monoclinic La$_2$AlLuO$_6$ (space group Pm) | PBE | mass per unit volume: 6.289 g/cm^3 | average nearest-neighbour interatomic distance: 2.026 angstrom | cell parameter a: 5.649 angstrom | unit-cell edge length b: 3.932 angstrom | lattice parameter c: 7.395 angstrom | conventional unit-cell parameter β: 112.2 deg
Fe3Sn (space group Pm-3m) | PBEsol | Debye temperature Θ$_D$ from the average sound velocity: 396.9 K
hexagonal YSbTe$_4$ (space group P$\bar{6}$m2), at 1.5 gigapascals | SevenNet-0 (machine-learned potential) | average volume per atom: 33 Å3/atom
RbCu4Te3 (space group P4/mmm) | PET-MAD-S 1.6 (machine-learned potential) | ΔE$_f$: -0.3 eV per atom
MgCdZnO3 (space group Cm), +1.5% biaxial strain in the (001) plane, other dimensions held | PBEsol | effective mass of electrons: 0.17 m₀
cubic Ag (elemental silver) (space group Fm$\bar{3}$m) | PBEsol (remark: doubtful) | average volume per atom: 17 Å3/atom [measured: volume 17.05 Å³/atom (293 K, diffraction)]
trigonal In$_2$GaAsSb$_2$ (space group P3m1), at 1.5 gigapascals | PET-OMat-S+D3(BJ) (machine-learned potential) | lowest zone-center optical phonon frequency (negative if imaginary): 28.22 cm^-1
monoclinic MnNi$_3$O$_4$ (space group P2/m) | SevenNet-l3i5 (machine-learned potential) | average volume per atom: 10 Å3/atom